Simulation summary

AgMg2GaS4 in I-42m; SevenNet-0 (machine-learned potential); formation energy from the elements: -1.0 eV per atom
Ti2Nb2CN3 in #38; DFT (PBEsol); room-temperature resistivity: 47 micro-ohm cm
MgCd4S2Te3 in R3m; DFT (PBEsol); shear modulus (VRH average): 14.35 GPa; polycrystalline Young's modulus (Hill): 38.96 GPa; stiffness matrix element C11: 67.94 GPa; stiffness matrix element C12: 34.61 GPa; stiffness matrix element C13: 32.10 GPa; stiffness matrix element C33: 76.24 GPa
ordered PdNi2Zn0.5Cd2.5 in #139, under 4.5 GPa pressure; r2SCAN meta-GGA (remark: without LO-TO splitting); top zone-centre optical mode: 246 cm^-1
In2Te5 in #12, +2.25% [010] uniaxial strain, lateral dimensions fixed; rVV10; strain energy per atom: 2.988 meV per atom; uniaxial stress (+ tensile, − compressive): 1.171 GPa
LuBiO3 in #148, under 6 GPa pressure; r2SCAN meta-GGA; a-axis lattice constant: 5.869 Å; lattice parameter c: 14.09 Å; calculated density: 10.24 g/cc; average distance from each atom to its closest neighbor: 2.182 Å; shortest Lu–neighbor distance in the first coordination shell: 2.165 Å; distance from Lu to its farthest first-shell neighbor: 2.272 Å
CaLa2GeO in #123, constrained to the CaLa2SnO lattice; r2SCAN+rVV10; density of states N(E) averaged over approximately EF ± 0.2 eV: 0.850 states/eV per atom
Ga2Si2O7 in #12; SevenNet-l3i5 (machine-learned potential); lowest zone-centre optic mode frequency (negative when imaginary): 84.26 cm^-1
BaGa2O4 in #4; r2SCAN meta-GGA; lowest zone-centre optic mode frequency (negative when imaginary): 47.73 cm^-1; average electronic part of the relative permittivity: 3.221; static refractive index n(0) averaged over directions: 1.795
Cd2HgSnS4 in #25; r2SCAN meta-GGA; computed bandgap: 1.0 eV
ordered Ta0.5Nb0.5Pt4 in #83; DFT (PBEsol); formation energy from the elements: -0.6 eV per atom
NbW in #35; r2SCAN+SOC; mean atomic volume: 17 Å³ per atom
rhombohedral KNbO3 in R3m, +1% biaxial strain in the (10-10) plane; DFT (PBEsol); mean atomic volume: 13 Å³ per atom [experiment: unstrained KNbO3 (P4mm): volume = 12.98 Å³/atom (diffraction)]
Ca2PtAuP2 in #187, +4.5% (001) biaxial strain, out-of-plane dimension fixed; DFT (PBEsol); lowest zone-centre optic mode frequency (negative when imaginary): 40.11 cm^-1
ordered ZnS0.25Se0.5Te0.25 in #38; BEEF-vdW; hole eff. mass (directional harmonic avg.): 0.220 mₑ; shear modulus (VRH average): 25.73 GPa; polycrystalline Young's modulus (Hill): 66.26 GPa; highest Gamma-point phonon wavenumber of the calculated cell: 258.4 cm^-1; Poisson's ratio (Voigt–Reuss–Hill average): 0.288; isotropic aggregate VP: 4.207 km s⁻¹
LiBaAlBi2 in #119; mTASK; hole eff. mass (directional harmonic avg.): 0.169 mₑ